Within hybrid DFT (HSE06), Li2MgGeS4 (I-4) is found to have a calculated bandgap of 4.15 eV.
Within DFT (r2SCAN), Na2ScSbSe4 (P2/m) is found to have a calculated bandgap of 1.54 eV.
Ni3Se5O (R3) was studied in TASK, where its calculated bandgap equals 0.00 eV.
BaSrScNbO6 (Cm) (+1% biaxial strain in the (001) plane, other dimensions held) was studied in TASK, where its calculated bandgap equals 3.85 eV.
Within DFT-LDA, LiHfIrSn intermetallic (F-43m) is found to have a calculated bandgap of 1.82 eV.
Within M06-SX, magnesium tin telluride (MgSn5Te6) (C2/m) is found to have a calculated bandgap of 0.53 eV.
Within PBEsol+D3, Cu2SiO3 (Cmc2_1) is found to have a calculated bandgap of 1.21 eV.
Within r2SCAN+SOC, Ti2Mg intermetallic (Cmcm) (on the lattice of Ti2In) is found to have a calculated bandgap of 0.00 eV.
In the lab, unstrained GaTaO4 (P2/c) shows a band gap of 4.61 eV (powder, diffuse reflectance). Within AK13, GaTaO4 (Cmmm) (+2% uniaxial strain along [100]) is found to have a calculated bandgap of 2.62 eV.
CaCu2GaAl intermetallic (I-4m2) was studied in hybrid DFT (HSE06), where its calculated bandgap equals 0.00 eV.
Mg2SSe (P-4m2) (+0.5% biaxial strain in the (100) plane) was studied in rSCAN, where its calculated bandgap equals 3.38 eV.
scandium germanide (ScGe) (Cmcm) was studied in GAM, where its calculated bandgap equals 0.00 eV.
AgCuCdSiSe4 (I-4) was studied in DD-r2SCANH, where its calculated bandgap equals 1.47 eV.
nickel vanadium fluoride (NiVF6) (R-3) (on the lattice of NiWF6) was studied in DFT (PBEsol), where its calculated bandgap equals 0.00 eV.
Within GW (G0W0 from PBE), strontium zinc arsenide (SrZn2As2) (P-3m1) is found to have a calculated bandgap of 0.92 eV.
In2GaP2Sb (I-4m2) was studied in HSEsol, where its calculated bandgap equals 0.67 eV.
potassium cesium magnesium phosphide (KCsMg2P2) (P4mm) was studied in MVS, where its calculated bandgap equals 2.39 eV.
As measured, unstrained MnNi3 (ordered fcc, Pm-3m) has a band gap of 0 eV (metallic, no gap). L12 MnNi3 (Pm-3m) (-2% uniaxial strain along [110]) was studied in hybrid DFT (HSE06), where its calculated bandgap equals 0.00 eV.
Within DFT (PBEsol), yttrium copper selenide (YCuSe2) (Pnma) is found to have a calculated bandgap of 1.11 eV.
When InGaP2 (phase not stated) is measured, the band gap is 1.83 eV (p-type). Within HISS, indium gallium phosphide (InGaP2) (Pmn2_1) is found to have a calculated bandgap of 2.05 eV.
Mg2CuI6 (C2/m) was studied in r2SCAN+rVV10, where its calculated bandgap equals 0.00 eV.
magnesium copper indium sulfide (MgCu2In2S5) (Cm) was studied in MS-PBEl, where its calculated bandgap equals 0.36 eV.
Within DFT (r2SCAN), In2GaBSb4 (Pmm2) is found to have a calculated bandgap of 0.00 eV.
Sn5Ge3 (P1) was studied in hybrid DFT (HSE06), where its calculated bandgap equals 0.00 eV.
SrSF6 (C2) (on the lattice of BaSF6) was studied in HISS+SOC, where its calculated bandgap equals 7.22 eV.
Al4NAs3 (Amm2) (+0.5% biaxial strain in the (001) plane) was studied in DFT (r2SCAN), where its calculated bandgap equals 0.00 eV.
RbC2N2Br (C2/m) (-0.75% biaxial strain in the (001) plane) was studied in DSH, where its calculated bandgap equals 9.43 eV.
Within DFT (r2SCAN), beryllium zinc sulfide (BeZn3S4) (R3m) (+2.4% uniaxial strain along [1-100]) is found to have a calculated bandgap of 3.06 eV.
Within hybrid DFT (HSE06), Ti3TaCN3 (P4/mmm) is found to have a calculated bandgap of 0.00 eV.
In the lab, HfSe2 (P-3m1) shows a band gap of 1.13 eV (n-type). 1T-HfSe2 (P-3m1) (at 2 GPa) was studied in HSE06+D3(BJ), where its calculated bandgap equals 0.48 eV.
Cd3HgBi4As4 (P3m1) was studied in DFT (r2SCAN), where its calculated bandgap equals 0.00 eV.
Experimentally, CdP2 (P43212) has a band gap of 2.06 eV (single crystal, 300 K). cadmium phosphide (CdP2) (P6_3/mmc) was studied in WC, where its calculated bandgap equals 0.00 eV.